Simulation summary

We ran PBE on monoclinic MnPS3 (C2/m, monoclinic) and found that its spin magnetic moment μS on the manganese atom is 4.18 μB. When it is measured, the ordered moment is 4.43 μB (for Mn, by neutron diffraction).
We ran revPBE+D3 on CsMnBr3 (P63/mmc) (remark: D3 may have made this false) and found that its spin magnetic moment μS on the manganese atom is 4.38 μB. When it is measured, the ordered moment is 3.5 μB (CsNiCl3 type, for Mn, 4.5 K).
When jacobsite (Fe2MnO4) is calculated with HSEsol, the spin magnetic moment μS on the manganese atom is 3.90 μB and the spin magnetic moment μS on the iron atom is 4.00 μB. Experimentally, it has an ordered moment of 4.6 μB (spinel, for Mn, 4.2 K, tetrahedral A site, neutron diffraction) and an ordered moment of 3.78 μB (spinel, for Fe, 300 K, octahedral B site, neutron diffraction).
We ran r2SCAN on Cu2MnAl Heusler alloy (Fm-3m) and found that its spin magnetic moment μS on the manganese atom is 3.73 μB. In experiments on it, the ordered moment is 4 μB (Heusler, for Mn).